{"compound": "K4CuAlF8", "space_group": "C2/m", "system": "-3% biaxial strain in the (001) plane", "method": "GGA-PBEsol", "volume [Å³/atom]": 15.1}
{"compound": "IrNiSi4 (iridium nickel silicide)", "space_group": "R-3m, #166", "system": "under 2.5 GPa pressure", "method": "GGA-PBE", "volume [Å³/atom]": 14.5}
{"compound": "SnGe2SiO8", "space_group": "C2/m, #12", "system": "+0.5% uniaxial deformation along [001]", "method": "MACE-MPA-0 (machine-learned potential)", "volume [Å³/atom]": 9.9}
{"compound": "CdAs2 (cadmium arsenide)", "space_group": "I4122, #98", "method": "r²SCAN", "volume [Å³/atom]": 25.5}
{"compound": "WMo3S8 (tungsten molybdenum sulfide)", "space_group": "Pmm2, #25", "method": "PBE+D3(BJ)", "volume [Å³/atom]": 17.3}
{"compound": "HfZr2TiO8 (hafnium zirconium titanium oxide)", "space_group": "C222, #21", "system": "-2% uniaxial deformation along [100]", "method": "r²SCAN", "volume [Å³/atom]": 13.5}
{"compound": "NbN (niobium nitride)", "space_group": "I41md, #109", "system": "under biaxial strain of -0.75% in the (001) plane", "method": "GGA-PBE", "volume [Å³/atom]": 10.8, "measured": "unstrained NbN (Fm-3m): volume 10.47 Å³/atom (diffraction)"}
{"compound": "Sr3HfTiO7 (strontium hafnium titanium oxide)", "space_group": "I4mm, #107", "system": "+2.4% uniaxial deformation along [100]", "method": "GGA-PBEsol", "volume [Å³/atom]": 13.9}
{"compound": "intermetallic CoPd", "space_group": "R-3m, #166", "system": "-0.5% uniaxial deformation along [0001]", "method": "MEAM (force field)", "volume [Å³/atom]": 13.2}
{"compound": "GeSO3", "space_group": "P21/m, #11", "method": "SevenNet-l3i5 (machine-learned potential)", "remark": "doubtful: it relaxed to a cell whose proportions differ from the given one's by over 8%", "volume [Å³/atom]": 18.4}
{"compound": "rock-salt ZrC", "space_group": "Fm-3m", "system": "+4.5% uniaxial strain along [001]", "method": "PET-MAD-S 1.6 (machine-learned potential)", "volume [Å³/atom]": 13.6, "measured": "unstrained ZrC (Fm-3m): volume 12.98 Å³/atom (298 K, diffraction)"}
{"compound": "OsTeSe", "space_group": "Pmn21, #31", "method": "MACE-MPA-0 (machine-learned potential)", "volume [Å³/atom]": 21.1}
{"compound": "γ-TiCu", "system": "under biaxial strain of +2.25% in the (001) plane", "method": "DFT-LDA", "volume [Å³/atom]": 13.7, "measured": "unstrained TiCu (P4/nmm): volume 14.22 Å³/atom (diffraction)"}
{"compound": "AlPO4", "space_group": "I-4, #82", "method": "GGA-PBE", "volume [Å³/atom]": 15.8, "measured": "AlPO4 (P3221): volume 12.88 Å³/atom (298 K, diffraction)"}
{"compound": "intermetallic Ti4CoNiCu2", "space_group": "P4mm, #99", "system": "under biaxial strain of +3.6% in the (110) plane", "method": "SevenNet-l3i5 (machine-learned potential)", "volume [Å³/atom]": 14.6}
{"compound": "SnGe7 (tin germanide)", "space_group": "R3, #146", "system": "under biaxial strain of +3.6% in the (0001) plane", "method": "GFN1-xTB (tight binding)", "volume [Å³/atom]": 23.6}
{"compound": "Sc6YN7 (scandium yttrium nitride)", "space_group": "Immm, #71", "method": "SevenNet-0+D3(BJ) (machine-learned potential)", "volume [Å³/atom]": 11.7}
{"compound": "TaNb2N3 (tantalum niobium nitride)", "space_group": "Immm, #71", "system": "under 4 GPa pressure", "method": "r²SCAN", "volume [Å³/atom]": 10.6}
{"compound": "Co2FeSi", "space_group": "Fm-3m", "method": "GGA-PBEsol", "volume [Å³/atom]": 10.7}
{"compound": "hcp Al", "space_group": "P63/mmc", "method": "revPBE+D3(BJ)", "volume [Å³/atom]": 15.2, "measured": "Al (Fm-3m): volume 16.60 Å³/atom (diffraction)"}
{"compound": "intermetallic Ni3Ag3Sn2", "space_group": "P-4m2, #115", "system": "under biaxial strain of -1% in the (110) plane", "method": "GGA-PBE", "volume [Å³/atom]": 15.9}
{"compound": "rock-salt AgCl", "system": "under biaxial strain of -1% in the (111) plane", "method": "MACE-MPA-0 (machine-learned potential)", "volume [Å³/atom]": 22.2, "measured": "unstrained AgCl (Fm-3m): volume 21.33 Å³/atom (diffraction)"}
{"compound": "CdTe (cadmium telluride)", "space_group": "P6222, #180", "method": "GGA-PBEsol", "remark": "doubtful", "volume [Å³/atom]": 30.4, "measured": "CdTe (F-43m): volume 34.01 Å³/atom (diffraction)"}
{"compound": "HfTi3O8", "space_group": "P-4m2", "method": "AM05", "volume [Å³/atom]": 10.0}
{"compound": "Al2PAs", "space_group": "Pm, #6", "method": "GGA-PBEsol", "volume [Å³/atom]": 21.7}
{"compound": "AuScSbCl", "space_group": "R3m, #160", "system": "under 1.5 GPa pressure", "method": "SevenNet-l3i5 (machine-learned potential)", "volume [Å³/atom]": 25.1}
{"compound": "NbReS2Se2", "space_group": "P-6m2, #187", "method": "PBE+D3(BJ)", "volume [Å³/atom]": 19.2}
{"compound": "Zn3S2Se", "space_group": "P3m1, #156", "method": "Stillinger-Weber (force field)", "volume [Å³/atom]": 20.8}
{"compound": "Sc3Y2N5 (scandium yttrium nitride)", "space_group": "I4/mmm, #139", "method": "PET-OMat-S+D3(BJ) (machine-learned potential)", "volume [Å³/atom]": 12.6}
{"compound": "Mo2SeTe3", "space_group": "P3m1, #156", "system": "+1.5% uniaxial deformation along [11-20]", "method": "DFT-LDA", "volume [Å³/atom]": 22.7}
{"compound": "PbMnI4", "space_group": "R-3m", "system": "-0.5% biaxial strain in the (0001) plane", "method": "PET-OMat-S+D3(BJ) (machine-learned potential)", "volume [Å³/atom]": 36.1}
{"compound": "TiPtNi2Si4 (titanium platinum nickel silicide)", "space_group": "Pm, #6", "system": "under 15 GPa pressure", "method": "DFT-LDA", "volume [Å³/atom]": 12.2}